Formula; Symmetry; Case; Theory; Remark; Result; lab value
ordered In0.2Ga0.8P0.8As0.2; Cm; -; r2SCAN meta-GGA; -; "unit cell dimension a 13.06 Å; unit-cell edge length b 3.942 Å; lattice constant c 9.683 Å"; -
KNbO3; Amm2; -; r2SCAN meta-GGA; -; "unit cell dimension a 3.968 Å; unit-cell edge length b 5.714 Å; lattice constant c 5.739 Å"; a = 4.007 Å (perovskite, on the paper's own axes)
In3 Pt12 Zr1; P4/mmm; Ga_In defect (site 2 of 2), 1/6 substitution; r2SCAN meta-GGA; -; "unit cell dimension a 4.009 Å; lattice constant c 15.97 Å; mean dopant–neighbour distance over the 12 closest atoms 2.805 Å; ΔV_atom/V_atom -0.899 %"; -
magnesium cyanamide; R-3m; Se_N defect, 1/32 substitution; r2SCAN meta-GGA; -; "unit cell dimension a 3.301 Å; lattice constant c 14.26 Å; average distance from the dopant site to its nearest neighbor 1.721 Å; ΔV_atom/V_atom 3.233 %"; -
Cd2 Hf1 O6 Sn1; R3; Al_Sn defect, 1/4 substitution; r2SCAN meta-GGA; -; "unit cell dimension a 5.494 Å; lattice constant c 14.13 Å; mean dopant–neighbour distance over the 6 closest atoms 1.954 Å; ΔV_atom/V_atom -2.021 %"; -
calcium peroxide; C2/c; -; r2SCAN meta-GGA; -; "unit cell dimension a 7.086 Å; unit-cell edge length b 3.557 Å; lattice constant c 6.690 Å"; -
wurtz-stannite Ag2CdSiS4; -; Ge_Si defect, 1/4 substitution; r2SCAN meta-GGA; -; "unit cell dimension a 7.682 Å; unit-cell edge length b 7.058 Å; lattice constant c 6.619 Å; mean dopant–neighbour distance over the 4 closest atoms 2.227 Å; ΔV_atom/V_atom 0.841 %"; -
Ca1 Mg2 Rh1; Pnma; Mn_Mg defect, 1/16 substitution; DFT (PBEsol); -; "unit cell dimension a 7.771 Å; unit-cell edge length b 7.791 Å; lattice constant c 5.596 Å; mean dopant–neighbour distance over the 12 closest atoms 3.055 Å; ΔV_atom/V_atom -0.953 %"; -
Na2WO4; I41/amd; -; r2SCAN meta-GGA; -; "unit cell dimension a 6.421 Å; lattice constant c 9.085 Å"; -
Fe2 Pd1 Rh1; P4/mmm; Pt_Pd defect, 1/8 substitution; DFT (PBEsol); -; "unit cell dimension a 2.700 Å; lattice constant c 7.074 Å; mean dopant–neighbour distance over the 12 closest atoms 2.661 Å; ΔV_atom/V_atom 0.060 %"; -
Cu1 Pd1 Pt2 Sc4; R-3m; -; r2SCAN meta-GGA; -; "unit cell dimension a 4.627 Å; lattice constant c 22.69 Å"; -
ordered Mg0.5Cd0.25Hg0.25Te; Amm2; -; r2SCAN meta-GGA; -; "unit cell dimension a 4.622 Å; unit-cell edge length b 9.237 Å; lattice constant c 12.95 Å"; -
HfIr3B4; P63/m; -; r2SCAN meta-GGA; -; "unit cell dimension a 7.581 Å; lattice constant c 3.507 Å"; a = 7.548, c = 3.487 Å
In3 Se4; R-3m; Re_In defect (3-fold site), 1/12 substitution; rVV10; -; "unit cell dimension a 4.100 Å; lattice constant c 37.68 Å; mean dopant–neighbour distance over the 3 closest atoms 2.515 Å; ΔV_atom/V_atom -1.351 %"; -
Ga3 Ir1 La1; Fmm2; -; r2SCAN meta-GGA; -; "unit cell dimension a 6.163 Å; unit-cell edge length b 6.154 Å; lattice constant c 10.49 Å; calculated density 9.015 g/cc; mean distance to the closest neighbouring atom 2.617 Å; mean separation ⟨d⟩ between lanthanum and its 16 closest neighbors 3.363 Å"; -
C1 N2 Nb1 Ta2; P3m1; -; r2SCAN meta-GGA; -; "unit cell dimension a 2.976 Å; lattice constant c 8.611 Å; calculated density 12.44 g/cc; mean distance to the closest neighbouring atom 2.219 Å; shortest interatomic distance d_min 2.209 Å"; -
Mn3 Mo2 V1; P4/mmm; -; r2SCAN meta-GGA; doubtful: the cells may be in different spin or electronic states, so their differences needn't come from the stated change; "unit cell dimension a 3.016 Å; lattice constant c 9.224 Å; calculated density 8.069 g/cc; mean distance to the closest neighbouring atom 2.620 Å; mean separation ⟨d⟩ between molybdenum and its 8 closest neighbors 2.644 Å"; -
Cr1 Rh1 Ti2; P4/mmm; -; r2SCAN meta-GGA; -; "unit cell dimension a 3.024 Å; lattice constant c 6.167 Å"; -
Ge2 Ta1 V1 Zr2; Immm; -; r2SCAN meta-GGA; -; "unit cell dimension a 3.907 Å; unit-cell edge length b 3.679 Å; lattice constant c 14.77 Å; calculated density 8.755 g/cc; mean distance to the closest neighbouring atom 2.702 Å; mean separation ⟨d⟩ between vanadium and its 8 closest neighbors 2.674 Å"; -
In1 Na3 O8 P2; C2/m; Ge_P defect, 1/8 substitution; HSE06 hybrid DFT; -; "unit cell dimension a 8.749 Å; unit-cell edge length b 5.524 Å; lattice constant c 7.045 Å; mean dopant–neighbour distance over the 4 closest atoms 1.746 Å; ΔV_atom/V_atom 1.576 %"; -
Sr4SbAs; P4/mmm; Ca substituting for Sr, 1 in 16; r2SCAN meta-GGA; -; "unit cell dimension a 5.367 Å; lattice constant c 7.637 Å; mean dopant–neighbour distance over the 10 closest atoms 3.567 Å; ΔV_atom/V_atom -0.993 %"; -
Ru3 Sn7; Im-3m; Os_Ru defect, 1/12 substitution; r2SCAN meta-GGA; -; "unit cell dimension a 9.408 Å; mean dopant–neighbour distance over the 9 closest atoms 2.781 Å; ΔV_atom/V_atom 0.095 %"; -
K1 O2 Sc1; P63/mmc; S_O defect, 1/16 substitution; r2SCAN meta-GGA; -; "unit cell dimension a 3.247 Å; lattice constant c 12.49 Å; mean dopant–neighbour distance over the 3 closest atoms 2.508 Å; ΔV_atom/V_atom 4.623 %"; -
copper germanium sulfide; Imm2; Si_S defect (next to 2 Cu and 2 Ge), 1/15 substitution; r2SCAN meta-GGA; -; "unit cell dimension a 3.736 Å; unit-cell edge length b 11.03 Å; lattice constant c 5.353 Å; mean dopant–neighbour distance over the 4 closest atoms 2.347 Å; ΔV_atom/V_atom 0.444 %"; -
molybdenum oxytetrachloride; I4; -; r2SCAN+rVV10; -; "unit cell dimension a 8.274 Å; lattice constant c 3.996 Å; calculated density 3.080 g/cc; mean distance to the closest neighbouring atom 2.094 Å; mean shortest distance from Cl to any other atom 2.293 Å"; -
FeGa5; I4/mcm; Mn substituting for Fe, 1 in 8; r2SCAN meta-GGA; -; "unit cell dimension a 6.348 Å; lattice constant c 9.542 Å; mean dopant–neighbour distance over the 10 closest atoms 2.580 Å; ΔV_atom/V_atom 0.387 %"; -
davemaoite (calcium metasilicate); Pm-3m; Au_Ca defect, 1/8 substitution; r2SCAN meta-GGA; -; "unit cell dimension a 3.582 Å; ΔV_atom/V_atom 0.523 %"; -
vacancy-ordered double perovskite rubidium hexabromopalladate; -; -; HSE06 hybrid DFT; -; "unit cell dimension a 10.62 Å; calculated density 4.191 g/cc; mean distance to the closest neighbouring atom 2.757 Å; shortest interatomic distance d_min 2.471 Å"; a = 10.25 Å (K2PtCl6 type)
BaIrPtGa2; P4/nmm; -; r2SCAN meta-GGA; -; "unit cell dimension a 4.414 Å; lattice constant c 10.54 Å"; -
As1 S2; P21; Te_S defect (site 6 of 8), 2.08% Te-doped; rVV10; -; "unit cell dimension a 7.231 Å; unit-cell edge length b 10.13 Å; lattice constant c 7.953 Å; mean dopant–neighbour distance over the 2 closest atoms 2.672 Å; ΔV_atom/V_atom 0.921 %"; -
CoPt4; C2/m; -; r2SCAN meta-GGA; -; "unit cell dimension a 8.675 Å; unit-cell edge length b 3.897 Å; lattice constant c 6.134 Å"; -
Ag4 Al3; R3m; -; r2SCAN meta-GGA; -; "unit cell dimension a 2.920 Å; lattice constant c 47.21 Å"; -